Calculated properties

| Formula | Space group | Case | Theory | Remark | Volume [Å³/atom] | experiment |
|---|---|---|---|---|---|---|
| PtIr3GeSi3 | Pm | +2.4% uniaxial strain along [010] | MACE-MPA-0 (machine-learned potential) | - | 15.1 | - |
| WCrO6 | P4/n | - | PET-OMat-S (machine-learned potential) | - | 14.2 | - |
| ordered Mg0.5Zn0.5O | Cm, No. 8 | - | GGA-PBE | - | 12.3 | - |
| In2NiF4 | I4/mmm, No. 139 | - | CHGNet 0.3.0 (machine-learned potential) | not the ground state; doubtful: it relaxed to a cell whose proportions differ from the given one's by over 8% | 16.1 | - |
| CrMoCN | R3m, No. 160 | - | GGA-PBE | - | 9.7 | - |
| Co9Ag | Amm2, No. 38 | - | GGA-PBE | - | 11.6 | - |
| ordered W0.5Mo0.5Te2 | P-3m1, No. 164 | (0001) in-plane biaxial strain of +1.6% | rev-vdW-DF2 | - | 26.0 | - |
| AlNO4 | I-4, No. 82 | - | GGA-PBE | - | 11.3 | - |
| ordered Cd0.5Zn0.5O | P3m1, No. 156 | (0001) in-plane biaxial strain of -1.2% | GGA-PBE | - | 14.5 | - |
| AgCu2Al | F-43m | at 6 GPa | MS2 | - | 13.0 | - |
| Ge3C2 | Imm2, No. 44 | at 16 gigapascals | DFT-LDA | - | 12.3 | - |
| WZ AlAs | - | - | GFN1-xTB (tight binding) | - | 21.7 | AlAs (F-43m): volume 22.67 Å³/atom (diffraction) |
| ReMo3S4Se4 | Pm, No. 6 | - | PBE+D3(BJ) | - | 18.4 | - |
| Mg2VMn2O8 | Pmn21, No. 31 | - | PBE+U | - | 10.7 | - |
| CaPd2Ge2 | I4/mmm, No. 139 | - | GGA-PBEsol | - | 18.4 | - |
| W3GeSi5 | Fmm2, No. 42 | (001) in-plane biaxial strain of +1.5% | GGA-PBEsol | - | 14.0 | - |
| B2 CsCl | - | - | r2SCAN+rVV10 | - | 34.2 | volume 35.04 Å³/atom (diffraction) |
| AgNiAsCl | R3m | - | DFT-LDA | - | 16.7 | - |
| MgCoO2 | Cm | +0.5% biaxial strain in the (100) plane | GGA-PBE | - | 12.0 | - |
| LiCa2GaO4 | P4/mmm | - | MACE-MPA-0 (machine-learned potential) | - | 12.4 | - |
| TiAl | P-6m2, No. 187 | (11-20) in-plane biaxial strain of +1.6% | r²SCAN | - | 16.7 | - |
| Bi2CoAlO6 | R3 | - | MACE-MPA-0 (machine-learned potential) | - | 12.2 | - |
| Lu3ZrP4 | Pm-3m | - | GGA-PBEsol | - | 19.4 | - |
| Hf2Zr3Ti3Si8 | Pmm2 | at 3 GPa | PET-MAD-S 1.6 (machine-learned potential) | - | 16.5 | - |
| NbTe4 | P4/mcc, No. 124 | - | vdW-DF-cx | - | 29.1 | volume 27.67 Å³/atom (diffraction) |
| Mg2ScAl3O8 | R-3m, No. 166 | - | GGA-PBEsol | - | 10.1 | - |
| CrNbS4 | P-6m2, No. 187 | at 8 gigapascals | DFT-LDA | doubtful | 15.0 | - |
| InGa2AlSe4 | P3m1, No. 156 | - | PET-MAD-S 1.6+D3(BJ) (machine-learned potential) | - | 25.5 | - |
| In2GaAlS6 | P-6m2, No. 187 | - | PBE+D4 | - | 20.7 | - |
| CoNi3Si8 | C2/m, No. 12 | (010) in-plane biaxial strain of +0.75% | MACE-MPA-0 (machine-learned potential) | - | 13.4 | - |
| MnCoAs | P4/nmm | - | GGA-PBEsol | - | 12.6 | - |
| SnSi2Ge3 | P3m1, No. 156 | uniaxial strain ∥ [0001]: +1% | revPBE | - | 25.7 | - |